First-principles data

formula, space group, case, experimental value, method, calculated band gap Eg [eV]
SrAl2Te4, I422, -0.75% biaxial strain in the (001) plane, -, ωB97X, 6.3
Cs2AgTaSe4, Fddd, "+2% uniaxial strain along [010], other dimensions held", -, r²SCAN, 2.5
t-hafnium oxide, -, at 5 GPa, "HfO2 (monoclinic, P21/c) at ambient pressure: band gap 5.54 eV (single crystal, optical measurement quoted from earlier work)", HSE, 6.4
SrMgZn2F8, Cmmm, -, -, DD-RSH-CAM, 11.6
pyrite-type magnesium peroxide, -, -2% biaxial strain in the (001) plane, "MgO2 (Pa-3): optical gap 4.41 eV (nanostructure, UV-Vis absorption)", AM05, 3.8
GaAl3As4, P-43m, -, "Ga0.25Al0.75As (alloy, F-43m): band gap 2.0 eV (300 K, indirect, Schottky barrier photoresponse)", LDA, 1.0
LiMgZn3Al, R3m, -, -, HSE, 0.0
CaLa2InN, P4/mmm, on the lattice of SrLa2InN, -, BLYP, 0.0
Cd5S2Se2Te, Imm2, -, -, AM05, 0.5
In4GeSb2S, I-42m, -, -, HSE, 0.3
InB3N4, Cm, +1% biaxial strain in the (001) plane, -, HSE, 2.0
SrSnO2, Pmmn, -, -, GGA-PBEsol, 1.2